Computed values

A sheet of Nb3SnSe6S2 was studied in WC, where its theoretical band gap equals 0.00 eV.

The (001) surface of SrSi2 (strontium disilicide) (P4_332) (thickness t = 8.1 Å) was studied in optB86b-vdW, where its theoretical band gap equals 0.00 eV. In the lab, bulk SrSi2 (SrSi2 type, P4332) shows a band gap of 0.04 eV (thermal gap from carrier density at 180-300 K, Hall carrier density).

Within PBEsol, the (110) surface of CsCl-type MgPd (Pm-3m) (9.0 Å film) is found to have a theoretical band gap of 0.00 eV.

a GaAl2SbAs2(100) slab (I-4m2) (thickness t = 8.4 Å) was studied in r2SCAN, where its theoretical band gap equals 1.08 eV.

Within PBE, the (110) surface of TiRu2Cu (P4/mmm) (6.5 Å film) is found to have a theoretical band gap of 0.00 eV.

Within PBE, a B1 strontium monotelluride(110) slab (thickness t = 9.4 Å) is found to have a theoretical band gap of 1.52 eV. Measurements on bulk SrTe (Fm-3m) find a smallest direct gap of 3.6 eV (optical spectroscopy).

Within r2SCAN0, γ-trigermanium tetranitride (Fd-3m) is found to have a theoretical band gap of 4.44 eV.

Within LDA, a freestanding sheet of AuTlI4 (P2_1/c) (layer count 1) is found to have a theoretical band gap of 0.59 eV.

Within AM05, a Ni2InSb(100) slab (Pmn2_1) (thickness t = 7.7 Å) is found to have a theoretical band gap of 0.00 eV.

Within HSE06@PBE, a wurtzite zinc monosulfide(10-10) slab (thickness t = 13.1 Å) is found to have a theoretical band gap of 3.43 eV. Experiment gives bulk ZnS (2H, P63mc) a band gap of 3.91 eV (2 K, gap at Gamma).

Within HSE06, a freestanding sheet of gray arsenic (R-3m) (2 ML) is found to have a theoretical band gap of 0.35 eV. When bulk As (grey amorphous) is measured, the band gap is 1.2 eV (300 K).

a LiCuO2(100) slab (C2/m) (thickness t = 10.0 Å) was studied in PBEsol (remark: doubtful), where its theoretical band gap equals 0.27 eV.

Within r2SCAN, the (110) surface of CaB6 (calcium boride) (Pm-3m) (thickness t = 5.9 Å) is found to have a theoretical band gap of 0.00 eV. In experiments on bulk CaB6 (cubic hexaboride, Pm-3m), the band gap is 1.15 eV (single crystal, ARPES combined with RIXS and x-ray absorption).

A (001) surface slab of PbS (lead monosulfide) (with a thickness of about 12 Å) was studied in HSE06@PBE, where its theoretical band gap equals 1.71 eV.

Ga5AlP6 (Pm) was studied in GW (G₀W₀@PBE), where its theoretical band gap equals 2.14 eV.

diamond cubic elemental silicon (Fd-3m) was studied in PBEsol, where its theoretical band gap equals 0.60 eV. Experiment gives Si (Fd-3m) a band gap of 1.12 eV (adamantine, 300 K).

A (001) film of HfNi (about 8 Å thick, with Ti for the outermost Hf) was studied in PBEsol, where its theoretical band gap equals 0.00 eV.

Within HSE06@PBE, the (11-20) surface of wurtzite AlSb (P63mc) (6.5 Å film) is found to have a theoretical band gap of 1.18 eV. Experimentally, bulk AlSb (zincblende, F-43m) has a band gap of 1.65 eV.

Within PBEsol, HfZr5N6 (C2/m) is found to have a theoretical band gap of 0.00 eV.

Within HSE06, ordered Sn0.1875Si0.125Ge0.6875 (Pm) (remark: doubtful: the step to a band edge, which was taken from another method's bands, may not hold here) is found to have a theoretical band gap of 0.00 eV.

a rutile-type silicon(IV) oxide(110) slab (thickness t = 5.9 Å) was studied in PBEsol, where its theoretical band gap equals 4.17 eV. Measurements on bulk SiO2 (P42/mnm) find an optical gap of 8.75 eV (single crystal, 290 K, optical absorption threshold).

a Sc2GaN3(010) slab (Immm) (thickness t = 4.5 Å) was studied in PBEsol, where its theoretical band gap equals 1.28 eV.

an InAlPAs(11-20) slab (R3m) (thickness t = 8.2 Å) was studied in HSE06, where its theoretical band gap equals 2.00 eV.

WC (Cmcm) was studied in PBEsol, where its theoretical band gap equals 0.00 eV. In experiments on WC (P-6m2), the band gap is 0 eV (a metal, no gap).

PbAs2O6 (P-31m) was studied in r2SCAN+rVV10, where its theoretical band gap equals 2.91 eV.

an Au5Ag(110) slab (C2/m) (thickness t = 5.4 Å) was studied in r2SCAN, where its theoretical band gap equals 0.00 eV.

Within HSE06@PBE, AlBN2 (Cm) is found to have a theoretical band gap of 4.26 eV.

ordered W0.5Mo0.5N (R3) was studied in r2SCAN, where its theoretical band gap equals 0.00 eV.

A freestanding sheet of Sn3S5Se was studied in HSE06@PBE, where its theoretical band gap equals 2.22 eV.

Within r2SCAN+D3(BJ), antifluorite dilithium telluride (Fm-3m) is found to have a theoretical band gap of 2.94 eV.

Within PBE, GaScAl2O6 (R3) is found to have a theoretical band gap of 4.42 eV.

Within r2SCAN+D3(BJ), InAl2N2As (P3m1) is found to have a theoretical band gap of 0.00 eV.